PBEsol run on GaAl2AsN4 (I-42m, #121) finished: ΔE_f = -0.53 eV/atom
r2SCAN run on strontium monoselenide (Fm-3m, #225), keeping the CaSe lattice finished: electron band mass = 0.35 mₑ
PBEsol run on NaNCO (R3m, #160), 2 GPa (remark: without LO-TO splitting) finished: top zone-centre optical mode = 2292 cm-1
r²SCAN+rVV10 run on Sc2InN3 (I4/mmm), -0.75% biaxial strain in the (001) plane finished: calculated minimum direct band gap = 0.921 eV
LDA run on VNbCN (R3m, #160) finished: ΔE_f = -0.99 eV/atom
EAM (force field) run on auricupride (AuCu3), 4 GPa finished: atomic volume = 12.8 Å3/atom; vs observed: AuCu3 (Pm-3m) at ambient pressure: volume 13.08 Å³/atom (diffraction)
MACE-MPA-0 (machine-learned potential) run on ordered Sc0.5In0.5N (P3m1, #156) finished: Voigt–Reuss–Hill shear modulus = 44.62 GPa, VRH Young's modulus = 118.0 GPa, elastic constant C11 = 187.0 GPa, elastic constant C12 = 96.29 GPa, elastic constant C13 = 73.37 GPa, elastic constant C33 = 146.8 GPa
optB88-vdW run on GaBP2 (P-4m2, #115), ε_biax = -1.5% in the (001) plane, all other strains zero finished: strain energy = 5.914 meV per atom, mean in-plane stress σ_∥ (positive = tensile) = -4.035 GPa